DFT results

* Ce3Sn (Pm-3m): GGA-PBE density ρ 8.093 g cm⁻³, avg. NN distance rNN 3.394 Å, lattice parameter a 4.800 Å, average Ce-site bond length (12 nearest neighbors) 3.394 Å; vs experiment: a = 4.927 Å (diffraction)
* NbRu2Al (Fm-3m, #225): GGA-PBE density ρ 9.051 g cm⁻³, avg. NN distance rNN 2.677 Å, lattice parameter a 6.182 Å, average Nb-site bond length (8 nearest neighbors) 2.677 Å; vs experiment: a = 6.15 Å (295 K, powder X-ray diffraction)